Simulation summary

compound & space group & case & theory & V/N [Å³/atom] & measured \\
\hline
Hg6Si2O7 & C2/m & -1.6% uniaxial strain along [100] & PBE+D3(BJ) & 17.2 & unstrained Hg6Si2O7 (C2/m): volume = 16.74 Å³/atom (diffraction) \\
orthorhombic cesium lead bromide & - & - & DFT-LDA & 34.4 & volume = 39.83 Å³/atom (diffraction) \\
Ti3ZrO8 & P-4m2 & - & DFT (PBEsol) & 12.1 & - \\
CdAgMg2 & Fm-3m & P = 8 GPa & WC & 17.2 & - \\
GeSi3O8 & C2/m & +3% biaxial strain in the (100) plane & PET-MAD-S 1.6 (machine-learned potential) & 8.4 & - \\
SnSbCl & P3m1 & P = 2 GPa & rVV10 & 29.8 & - \\
Ga3NPAs & Cm & +0.5% biaxial strain in the (001) plane & PET-MAD-S 1.6 (machine-learned potential) & 17.7 & - \\
Zn2Hg4Se3Te3 & Pm & +2% (100) biaxial strain & PET-OMat-S (machine-learned potential) & 31.9 & - \\
InAuI4 & C2/m & P = 3 GPa & MACE-MPA-0+D3(BJ) (machine-learned potential) & 30.3 & - \\
VGeSi & F222 & - & PET-OMat-S (machine-learned potential) & 13.8 & - \\
TiHfPbSrO6 & Pmmm & - & MACE-MPA-0 (machine-learned potential) & 13.3 & - \\
Mg2GaAl3O8 & C2/m & -2.4% biaxial strain in the (100) plane & DFT (PBE) & 9.5 & - \\